DFT results

farringtonite (Mg3P2O8) (shear strain of +4.5% between the [100] and [010] directions) was studied in HSE06@PBE, where its calculated minimum vertical band gap equals 6.925 eV.

Within SevenNet-0 (machine-learned potential), TaMoCo6 [No. 123] is found to have an enthalpy of formation of -0.13 eV per atom.

TaNb2B2 [No. 127] ((001) biaxial strain, ε = +3%) was studied in revTPSS, where its DOS near E_F (about ±0.2 eV) equals 0.320 states/eV per atom.

cubic AgNbO3 was studied in SevenNet-l3i5 (machine-learned potential), where its volume equals 13.0 Å³ per atom. Experiment gives AgNbO3 (Pbcm) a volume of 12.15 Å³/atom (292 K, diffraction).

Within TASK, WSeTe [P63mc] is found to have an electron effective mass of 0.44 mₑ.

Within DFT (PBEsol), Ag2PbSnS4 [C2/m] (-1.6% uniaxial strain along [100]) is found to have a d_max from Ag to its first coordination shell of 2.738 angstrom and an average transverse strain of 0.563 %.

TiTa2 [No. 227] was studied in DFT (r2SCAN), where its DOS near E_F (about ±0.2 eV) equals 1.311 states/eV per atom, its spin polarisation near the Fermi level equals -62.82 % and its maximum atom-resolved spin moment equals 0.793 μB.

Bi4Ti3O12 [C2/m] was studied in SevenNet-l3i5 (machine-learned potential), where its volume equals 13.4 Å³ per atom. Experiment gives Bi4Ti3O12 (Fmmm) a volume of 12.97 Å³/atom (diffraction).

Within PET-OMAD-S (machine-learned potential), pyrite-type RuS2 (-4.5% strain applied along the [111] axis) is found to have a volume of 14.2 Å³ per atom. Measurements on unstrained RuS2 (Pa-3) find a volume of 14.72 Å³/atom (diffraction).

InGaO3 [R3c] (+1.6% uniaxial strain along [11-20]) was studied in DFT (PBEsol) (remark: without LO-TO splitting), where its highest Γ-point phonon frequency equals 626 cm⁻¹.

VTa2C3 [No. 164] was studied in revPBE (remark: doubtful: it includes the strain energy of another functional's geometry), where its enthalpy of formation equals -0.56 eV per atom.

Within Stillinger-Weber (force field), zinc-blende CdTe [No. 216] (-4.5% strain applied along the [111] axis) is found to have a volume of 33.6 Å³ per atom. Measurements on unstrained CdTe (F-43m) find a volume of 34.01 Å³/atom (diffraction).

Within rigid-ion Morse (force field), ordered Sn0.5Ge0.5O2 [No. 65] (+1.6% strain applied along the [100] axis) (remark: without LO-TO splitting) is found to have a highest Γ-point phonon frequency of 905 cm⁻¹.

Within DFT (PBE), Pb2SbVO6 [Amm2] (remark: without LO-TO splitting) is found to have a highest Γ-point phonon frequency of 818 cm⁻¹.

Within DFT (LDA), a two-dimensional crystal of C (both in-plane lattice constants changed by +2.4%) (remark: without LO-TO splitting) is found to have a highest Γ-point phonon frequency of 1486 cm⁻¹.

TaVO5 [No. 8] (+1.5% strain applied along the [100] axis) was studied in DFT (PBEsol), where its unit-cell edge length a equals 12.58 angstrom, its unit-cell parameter b equals 3.715 angstrom, its c-axis length equals 3.878 angstrom, its ρ equals 5.715 g/cm^3, its ⟨d_NN⟩ equals 1.798 angstrom and its minimum first-shell distance around Ta equals 1.877 angstrom.

Within HSEsol, a two-dimensional crystal of ordered CdSe0.5S0.5 is found to have a CBM depth below vacuum of 4.40 eV.

AuPb4 [No. 68] was studied in PBEsol+D3(BJ), where its calculated electronic band gap equals 0.00 eV.

PbIn9 [No. 5] was studied in DFT (PBEsol), where its mean distance d_avg of the 6 nearest atoms from the In site equals 3.213 angstrom.

diamond-cubic Ge [Fd-3m] was studied in AM05, where its volume equals 23.5 Å³ per atom. In the lab, it shows a volume of 22.64 Å³/atom (298 K, diffraction).

Within DFT (PBE), ordered TaAs0.5P0.5 [No. 44] (+3% strain applied along the [010] axis) (remark: doubtful: the average over energy may be far from the value at the Fermi level itself, and can even change the other way) is found to have a DOS near E_F (about ±0.2 eV) of 0.142 states/eV per atom.

Within PET-MAD-S 1.6 (machine-learned potential), tetragonal NbRu (remark: doubtful: it relaxed to a cell whose proportions differ from the given one's by over 8%) is found to have an enthalpy of formation of -0.25 eV per atom.

Within DFT (PBEsol), GaBO3 [R-3c] (on the lattice of AlBO3) is found to have a calculated minimum vertical band gap of 5.208 eV.

HfS2 [No. 29] was studied in DFT (PBE), where its electron effective mass equals 0.87 mₑ.

TaZrSe3Te [No. 156] was studied in DFT (PBEsol) (remark: doubtful: it includes the strain energy of another functional's geometry), where its enthalpy of formation equals -0.88 eV per atom.

C40 TaGe2 ((0001) plane strained biaxially by +2.25%, remaining dimensions unchanged) was studied in CHGNet 0.3.0 (machine-learned potential), where its elastic strain energy equals 15.45 meV/atom and its avg. in-plane stress (+ = tension) equals 6.180 GPa.

zinc-blende InSb [No. 216] (+2.4% axial strain along [111] at fixed cross-section) was studied in DFT (PBE), where its elastic strain energy equals 4.474 meV/atom and its σ_uniaxial (tensile > 0) equals 1.628 GPa.

wurtzite BP was studied in DFT (r2SCAN), where its incompressibility equals 170 GPa. In experiments on BP (F-43m), the bulk modulus is 169 GPa.

Within SevenNet-l3i5 (machine-learned potential), K2CuBiCl6 [No. 225] is found to have a lowest zone-centre optic mode frequency (negative when imaginary) of -56.32 cm⁻¹.

Au2PdInSn4 [No. 31] (pressurized to 0.5 GPa) was studied in SCAN, where its DOS near E_F (about ±0.4 eV) equals 0.380 states/eV per atom.

Within DFT (PBE), a sheet of NbSSe (remark: doubtful) is found to have a work function of 5.86 eV.

WVO4 [No. 65] (alternating spin-up and spin-down (110) planes) was studied in DFT (r2SCAN), where its DOS near E_F (about ±0.4 eV) equals 0.333 states/eV per atom and its maximum atom-resolved spin moment equals 1.446 μB.